Simulation summary

Within DFT (r2SCAN), HfTaN2 (space group P4/mmm, tetragonal) is found to have a cell volume per atom of 11.1 Å³/atom. Within DFT (r2SCAN), BaCdSb2 (space group I4/mmm, tetragonal) ((001) in-plane biaxial strain of -4.5%) is found to have a cell volume per atom of 30.7 Å³/atom. Ge7Se6Te (space group C2/m, monoclinic) was studied in DFT (r2SCAN), where its cell volume per atom equals 22.8 Å³/atom. Within DFT-PBEsol, gamma′-Cu3Al is found to have a cell volume per atom of 12.0 Å³/atom. HfTi3O8 (space group Pmmm) (-0.8% uniaxial strain along [010]) was studied in PET-OMAD-S+D3(BJ) (machine-learned potential), where its cell volume per atom equals 10.6 Å³/atom. LaRhSi3 (space group I4mm, tetragonal) was studied in DFT-PBEsol, where its cell volume per atom equals 17.7 Å³/atom. ordered SnS0.5Se0.5 (space group R-3m, rhombohedral) was studied in PET-OMAD-S (machine-learned potential), where its cell volume per atom equals 24.9 Å³/atom. TiVO4 (space group Pnc2, orthorhombic) (-1% uniaxial deformation along [001]) was studied in DFT-PBEsol, where its cell volume per atom equals 9.8 Å³/atom. 2H-WSe2 ((0001) in-plane biaxial strain of -0.5%) was studied in DFT (LDA), where its cell volume per atom equals 19.4 Å³/atom. When unstrained WSe2 (P63/mmc) is measured, the volume is 20.26 Å³/atom (diffraction). MnCo2Ge (space group Fm-3m) was studied in SevenNet-0 (machine-learned potential), where its cell volume per atom equals 11.8 Å³/atom. Within DFT (r2SCAN), HfWNbC3 (space group P-3m1, trigonal) (at p = 15 GPa) is found to have a cell volume per atom of 10.8 Å³/atom. ordered ZnS0.5Se0.5 (space group P3m1, trigonal) was studied in PET-OMAD-S (machine-learned potential), where its cell volume per atom equals 20.8 Å³/atom. Rb2NiV2O7 (space group P21212, orthorhombic) was studied in PBE+U, where its cell volume per atom equals 18.7 Å³/atom. Within DFT-PBE, W2TeO9 (space group Cmmm) (at 10 GPa) is found to have a cell volume per atom of 14.4 Å³/atom. Within MACE-MPA-0 (machine-learned potential), ordered Zr0.5Ti0.5Cu (space group P4mm, tetragonal) ((001) in-plane biaxial strain of +1%) is found to have a cell volume per atom of 16.1 Å³/atom. Within DFT-PBEsol, TaInSe2 (space group P-6m2) is found to have a cell volume per atom of 22.9 Å³/atom.